Simulation summary

| Compound | Space group | System | Functional | Average volume per atom [Å³ per atom] | experimental value |
|---|---|---|---|---|---|
| HfSiC2 | R3m | - | BLYP | 13.7 | - |
| Cs2AgYCl6 | Fm-3m | -1% biaxial strain in the (001) plane | LDA | 27.7 | - |
| InGaP2 | Pmn2_1 | Pm order with 50% unlike pairs | SevenNet-0+D3(BJ) (machine-learned potential) | 22.6 | - |
| Ag7CuNi4Sn4 | Pm | -1% biaxial strain in the (010) plane | GGA-PBE | 16.7 | - |
| rock-salt NbC | Fm-3m | - | r²SCAN | 11.2 | volume 11.16 Å³/atom (diffraction) |
| face-centered cubic Na | - | - | MACE-MPA-0 (machine-learned potential) | 36.5 | Na (Im-3m): volume 39.49 Å³/atom (293 K, diffraction) |
| Ca2Si2AsP2Cl3 | Cm | - | MACE-MPA-0 (machine-learned potential) | 25.2 | - |
| GaAlSb2 | R3m | - | LDA | 28.1 | - |
| HfTiSi2O8 | I-4m2 | - | GGA-PBEsol | 10.3 | - |
| In2Al5AsSb4P2 | Cm | +1% uniaxial strain along [100] | GGA-PBEsol | 26.8 | - |
| SrPbTi2O6 | I4mm | -2.25% uniaxial strain along [001] | GGA-PBEsol | 11.9 | - |
| Fe3Ir4In | Pmmm | - | GGA-PBEsol | 14.1 | - |
| Hg11Ga4P4Cl16 | C2/m | -1% uniaxial strain along [001] | PET-OMAD-S (machine-learned potential) | 29.5 | unstrained Hg11Ga4P4Cl16 (C2/m): volume 29.07 Å³/atom (293 K, diffraction) |
| alpha′-Ag3In | Pm-3m | - | PET-MAD-S 1.6 (machine-learned potential) | 18.4 | volume 17.79 Å³/atom (diffraction) |
| Au | Fm-3m | - | PBE+rVV10L | 17.7 | volume 16.88 Å³/atom (293 K, diffraction) |
| InTiO3 | Pm-3m | - | MACE-MPA-0 (machine-learned potential) | 12.2 | - |